Simulation summary

harmonic phonons (r2SCAN, with PBEsol+U's Born charges) run on Mg3Mn5O4(BO3)4 [P1], element: O finished: r2SCAN-calculated lowest optical vibrational frequency at Γ (minus sign for imaginary modes) = 95 1/cm, maximum Γ-point phonon frequency ω_max (r²SCAN, no non-analytic term correction) = 1410 1/cm, r2SCAN frequency of the softest cell-doubling mode (imaginary shown as negative) = 57 1/cm, max. imag. phonon freq. (r2SCAN, listed as negative, 0 if none) = 0 1/cm, phonon cutoff frequency from r2SCAN = 1442 1/cm, average phonon frequency (r2SCAN) = 487 1/cm
strained cells' stresses (r2SCAN+rVV10) run on ordered GeSe₀.₈₇₅S₀.₁₂₅ [P1̄] finished: P-wave modulus M as provided to AMSET = 56 GPa
r2SCAN+rVV10 run on Ba5Sb2O2 [Cc] finished: E_f = -2.0 eV/atom
HSE06 run on MgHg2CdTe4 [I-42m] finished: V/N = 35 Å3/atom
r²SCAN run on spinel Co₂NiS₄ finished: current spin polarization P (majority minus minority) = 0.00 %, min. plasma freq. over all directions = 2.75 eV, free-carrier plasma frequency along the direction where it is highest = 2.75 eV, product of bulk resistivity and electron mean free path = 22.2 10⁻¹⁶ Ω m², resistivity times electron mean free path along the axis where the product is smallest = 22.2 10⁻¹⁶ Ω m², resistivity–mean free path product along the least favorable axis = 22.2 10⁻¹⁶ Ω m²
r²SCAN run on A15 AuTa₃(111) slab finished: work function = 4.1 eV
r²SCAN run on Rh₄MnMg₃ [Pmmm] finished: B0 = 139 GPa
HSE06 run on kesterite SnZnAg₂Te₄ finished: κL along a at 300 K (HSE06, BTE) = 1.94 W/(m·K), lattice thermal conductivity κb at 300 K from HSE06 BTE calculations = 1.94 W/(m·K), κL,c (300 K, BTE, HSE06) = 1.78 W/(m·K), κ-weighted median phonon MFP (HSE06, BTE, 300 K) = 118.6 nm, isotopically pure mean κL at 300 K (HSE06, BTE) = 1.89 W/(m·K), four-phonon scattering fraction for heat-carrying phonons at 300 K (BTE, HSE06) = 23.4 %
an independent-particle absorption spectrum (r2SCAN+rVV10, shifted to HSE06's gap) run on InMnCuSe₃ [Cm] finished: maximum theoretical power conversion efficiency (PCE) of a solar absorber layer 30 nm thick = 10.37 %, calculated energy of the absorption threshold above the fundamental gap = 0.13 eV, birefringence at a wavelength of 589 nm = 0.082, index of refraction at 589 nm = 3.14
r2SCAN+U run on Magnéli phase V₃O₅ [P2/c] finished: V/N = 10 Å3/atom; vs experiment: volume = 10.24 Å³/atom (diffraction)
r2SCAN, from the Fermi surface run on AgY₃ [Pnma] finished: mean intraband plasma frequency = 1.22 eV
r²SCAN run on Co₅Dy₂B₄(010) slab [Fmmm] finished: work function = 3.1 eV